Simulation summary

1. Ta3Ru intermetallic (P4/mmm): DFT (LDA) DOS near EF (about ±0.4 eV) 0.563 states/eV per atom
2. PbNbP2O8 (C2/m): DFT-PBEsol (remark: doubtful: a missing or small moment may come from starting with too little spin, or none) DOS near EF (about ±0.4 eV) 0.474 states/eV per atom
3. MnGa4 intermetallic (Im-3m), at a pressure of 2 GPa: DFT-r2SCAN DOS near EF (about ±0.4 eV) 0.241 states/eV per atom, highest Gamma-point phonon wavenumber of the calculated cell 352.7 cm^-1, max. atomic spin moment ms 1.874 Bohr magnetons; vs experiment: MnGa4 (cubic PtHg4 type, Im-3m) at ambient pressure: ordered moment = 0.8 μB (for Mn, 1.5 K, neutron powder diffraction)
4. BaMn2As2O (P4/mmm): DFT-PBEsol DOS near EF (about ±0.4 eV) 0.572 states/eV per atom, spin polarisation in the vicinity of the Fermi level -27.78 %, highest Gamma-point phonon wavenumber of the calculated cell 438.5 cm^-1, max. atomic spin moment ms 2.848 Bohr magnetons
5. ordered Sn0.5Ge0.5 (P-6m2): DFT (LDA) DOS near EF (about ±0.4 eV) 0.072 states/eV per atom
6. Y3ScO (Pm-3m): DFT-HSE06 DOS near EF (about ±0.4 eV) 0.999 states/eV per atom
7. CdGa2 intermetallic (I4_1/amd): DFT-HSE06 DOS near EF (about ±0.4 eV) 0.355 states/eV per atom
8. Hf3Co6Al2In (Immm): vdW-DF DOS near EF (about ±0.4 eV) 0.539 states/eV per atom, spin polarisation in the vicinity of the Fermi level 34.98 %, max. atomic spin moment ms 0.582 Bohr magnetons
9. MgMn3AuSn intermetallic (R3m): N12 (remark: not the ground state; doubtful) DOS near EF (about ±0.4 eV) 1.212 states/eV per atom
10. palladium nickel telluride (PdNiTe4) (P2/m): DFT (LDA) DOS near EF (about ±0.4 eV) 0.536 states/eV per atom
11. cubic perovskite SrNiO3: rev-vdW-DF2+SOC DOS near EF (about ±0.4 eV) 1.057 states/eV per atom, max. atomic spin moment ms 0.432 Bohr magnetons, max. abs. orbital moment on a single atom 0.081 Bohr magnetons
12. Zr3Sc3Ru2Pd4 intermetallic (I4/mmm), (110)-plane biaxial strain: -1.6%: DFT-HSE06 DOS near EF (about ±0.4 eV) 0.491 states/eV per atom, strain energy Es 7.943 meV atom⁻¹, direction-averaged in-plane stress σip (positive for tension) -4.551 GPa
13. Y2SiTe (C2/m): WC DOS near EF (about ±0.4 eV) 0.329 states/eV per atom
14. WNbRuNi (P-1): DFT-r2SCAN (remark: doubtful: the average over energy may be far from the value at the Fermi level itself, and can even change the other way) DOS near EF (about ±0.4 eV) 0.718 states/eV per atom
15. Ti3C2As (P6_3/mmc): DFT-HSE06 DOS near EF (about ±0.4 eV) 0.355 states/eV per atom
16. titanium tungsten nitride (TiW2N3) (P6_3mc), keeping the TiNb2N3 lattice: HSE12+SOC DOS near EF (about ±0.4 eV) 0.366 states/eV per atom
17. ScPt2Pd (P4/mmm): r²SCAN+SOC DOS near EF (about ±0.4 eV) 0.674 states/eV per atom
18. Y2Mn2FeCoGe4 (C222): DFT-PBEsol DOS near EF (about ±0.4 eV) 0.680 states/eV per atom, spin polarisation in the vicinity of the Fermi level -21.09 %, shear modulus (VRH average) 66.11 GPa, Young's modulus E in the Hill approximation 170.1 GPa, highest Gamma-point phonon wavenumber of the calculated cell 309.3 cm^-1, max. atomic spin moment ms 2.365 Bohr magnetons
19. TiTa2Mo (Immm): DFT-HSE06 DOS near EF (about ±0.4 eV) 0.868 states/eV per atom
20. LaScMo10 intermetallic (I4/mmm): r²SCAN+D3(BJ)-ATM DOS near EF (about ±0.4 eV) 0.702 states/eV per atom
21. Ba2Sb (I4/mmm): WC (remark: doubtful) DOS near EF (about ±0.4 eV) 0.550 states/eV per atom
22. Co2PdAl3 intermetallic (P-3m1): DFT-PBEsol DOS near EF (about ±0.4 eV) 0.513 states/eV per atom, spin polarisation in the vicinity of the Fermi level 3.40 %, shear modulus (VRH average) 87.39 GPa, Young's modulus E in the Hill approximation 225.4 GPa, highest Gamma-point phonon wavenumber of the calculated cell 360.3 cm^-1, max. atomic spin moment ms 0.528 Bohr magnetons
23. barium bromide (Ba2Br5) (Ibam), (001)-plane biaxial strain: -2.25%: DFT-r2SCAN DOS near EF (about ±0.4 eV) 0.247 states/eV per atom, strain energy Es 6.284 meV atom⁻¹, direction-averaged in-plane stress σip (positive for tension) -1.410 GPa
24. Ca5Cd (P4/mmm): DFT-HSE06 DOS near EF (about ±0.4 eV) 0.765 states/eV per atom, highest Gamma-point phonon wavenumber of the calculated cell 165.2 cm^-1